Simulation summary

In experiments on Sb2Se3 (Pnma), the band gap is 1.2 eV (orthorhombic). HSE06 hybrid DFT gives orthorhombic antimony triselenide a calculated energy gap of 1.46 eV.
r2SCAN0 predicts that LaCsP4O12 [P21, monoclinic] (structure from r2SCAN relaxation) has a calculated energy gap of 8.28 eV.
Measurements on MgCu2SiS4 (Pmn21) find a band gap of 3.2 eV (powder, UV/Vis/NIR diffuse reflectance). r2SCAN0 gives MgCu2SiS4 [Pmn21, orthorhombic] (structure from r2SCAN relaxation) a calculated energy gap of 4.06 eV.
Measurements on SbO2 (Pna21) find a band gap of 3.26 eV (powder, UV-vis absorption at room temperature). revPBE+D3 predicts that cervantite (diantimony tetroxide) has a calculated energy gap of 2.12 eV.
an optimally tuned hybrid with spin-orbit coupling gives Th2Se5 [Pbcn, orthorhombic] (structure from r2SCAN relaxation) a calculated energy gap of 1.39 eV.
revPBE+D3 gives gamma-lithium aluminum oxide a calculated energy gap of 4.93 eV.
Measurements on TlBr (Pm-3m) find a band gap of 2.7 eV. G0W0@r2SCAN, plus r2SCAN's shift by spin-orbit coupling predicts that CsCl-type thallium(I) bromide (based on the r²SCAN-rVV10 crystal structure) has a calculated energy gap of 2.64 eV.
Measurements on CdIn2S4 (Fd-3m) find a band gap of 2.3 eV (spinel). rVV10 gives cadmoindite (cadmium indium sulfide) a calculated energy gap of 0.80 eV.
Measurements on CdSb (Pbca) find a band gap of 0.48 eV (orthorhombic). G0W0@r2SCAN, plus r2SCAN's shift by spin-orbit coupling predicts that cadmium antimonide [Pbca, orthorhombic] (based on the r²SCAN-rVV10 crystal structure) has a calculated energy gap of 0.46 eV.
As measured, ZnIn2Te4 (I-4) has a band gap of 1.4 eV (indirect, photoconductivity). TASK predicts that defect chalcopyrite zinc indium telluride (based on the r²SCAN-rVV10 crystal structure) has a calculated energy gap of 1.98 eV.
Experimentally, SnZnLi2Se4 (Pc) has a band gap of 1.87 eV (monoclinic). DFT (PBE) gives wurtz-kesterite SnZnLi2Se4 a calculated energy gap of 1.53 eV.
PBE+D3 gives barium chromate(V) [R-3m, rhombohedral] a calculated energy gap of 0.00 eV.